Ho-211 (BaHo₂CuO₅) by HSE06+D3 -> atomic volume 13.0 Å^3/atom; vs measured: volume = 13.67 Å³/atom (diffraction)